Computed values

- MgPb$_{3}$Se$_{2}$Te$_{2}$ (P3m1): DFT-LDA (remark: doubtful: it includes the strain energy of another functional's geometry) energy of formation -0.39 eV per atom
- Nb$_{3}$MoSe$_{6}$Te$_{2}$ (Pm): PET-OMat-S (machine-learned potential) (remark: doubtful: it includes the strain energy of another functional's geometry) energy of formation -0.69 eV per atom
- ScBi$_{2}$FeO$_{6}$ (R3): GGA-PBEsol (remark: doubtful: it includes the strain energy of another functional's geometry) energy of formation -1.84 eV per atom
- AgBiO$_{2}$ (C2/m): GGA-PBE (remark: doubtful: it includes the strain energy of another functional's geometry) energy of formation -0.70 eV per atom
- Pt2Ni6GeSi3 (Pm): SevenNet-l3i5 (machine-learned potential) (remark: doubtful: it relaxed to a cell whose proportions differ from the given one's by over 8%) energy of formation -0.53 eV per atom
- TaNbC (P21/m): GGA-PBE energy of formation -0.60 eV per atom
- MnAu$_{2}$ (I4/mmm): GGA-PBE energy of formation -0.13 eV per atom
- Co3PdNi3 (R3): GGA-PBEsol energy of formation 0.04 eV per atom
- Zn$_{3}$Sn$_{5}$O$_{8}$ (P4mm): PBE+D3 (remark: doubtful: it includes the strain energy of another functional's geometry) energy of formation -1.24 eV per atom
- ZrNb2CN2 (Immm): MACE-MPA-0 (machine-learned potential) energy of formation -1.06 eV per atom
- Al$_{4}$B$_{2}$N$_{3}$As$_{3}$ (P3m1): rev-vdW-DF2 energy of formation -0.44 eV per atom
- Pd$_{6}$InBBi (P$\bar{6}$): SevenNet-l3i5 (machine-learned potential) energy of formation -0.28 eV per atom
- InB$_{5}$N$_{3}$As$_{3}$ (Cm): GGA-PBEsol energy of formation -0.19 eV per atom
- SiSe2 (P42/mnm): PET-OMat-S+D3(BJ) (machine-learned potential) energy of formation -0.11 eV per atom [experiment: SiSe2 (Ibam): formation enthalpy -180 kJ/mol (298 K, thermochemical tables)]
- Ga$_{2}$SbCl (R$\bar{3}$m): GGA-PBEsol energy of formation -0.21 eV per atom
- manganese aluminum boride MAB phase: GGA-PBE energy of formation -0.49 eV per atom
- Pb$_{3}$S$_{2}$Se (P$\bar{3}$m1): DFT-LDA energy of formation -0.58 eV per atom
- In$_{2}$AsF (P4/nmm): SevenNet-l3i5 (machine-learned potential) energy of formation -0.90 eV per atom
- Au$_{6}$HgSn (R$\bar{3}$m): SevenNet-l3i5 (machine-learned potential) energy of formation 0.01 eV per atom
- VCo$_{3}$N (Pm$\bar{3}$m): SevenNet-l3i5 (machine-learned potential) energy of formation -0.13 eV per atom
- InCuAl$_{2}$O$_{4}$ (P$\bar{6}$m2): GGA-PBE energy of formation -2.08 eV per atom
- PbBiInTe$_{4}$ (I$\bar{4}$m2): MACE-MPA-0 (machine-learned potential) energy of formation -0.20 eV per atom
- SrGa$_{2}$P$_{2}$ (P6$_{3}$/mmc): GGA-PBE energy of formation -0.67 eV per atom
- Li$_{2}$FeP$_{2}$S$_{6}$ (P312): PET-OMat-S (machine-learned potential) energy of formation -0.59 eV per atom
- WPtSe$_{2}$Te$_{2}$ (P3m1): MACE-MPA-0 (machine-learned potential) (remark: doubtful: it includes the strain energy of another functional's geometry) energy of formation -0.12 eV per atom
- strontium peroxide (I4$_{1}$/amd): MACE-MPA-0 (machine-learned potential) energy of formation -1.37 eV per atom [experiment: SrO2 (I4/mmm): formation enthalpy -630.9 kJ/mol (298 K)]
- CoNiAl (I4mm): GGA-PBEsol (remark: doubtful: it includes the strain energy of another functional's geometry) energy of formation -0.30 eV per atom
- BaSrHf2O6 (P4/mmm): MS2 (remark: doubtful: it includes the strain energy of another functional's geometry) energy of formation -3.56 eV per atom
- Sr$_{2}$ZrRuO$_{6}$ (I4/m): GGA-PBEsol energy of formation -2.66 eV per atom
- PtZrSe$_{4}$, 2D form: MACE-MPA-0 (machine-learned potential) energy of formation -0.73 eV per atom
- MnFePtNi (Pmmm): GGA-PBE energy of formation -0.12 eV per atom
- InBiSTe$_{2}$, 2D form: GGA-PBE energy of formation -0.25 eV per atom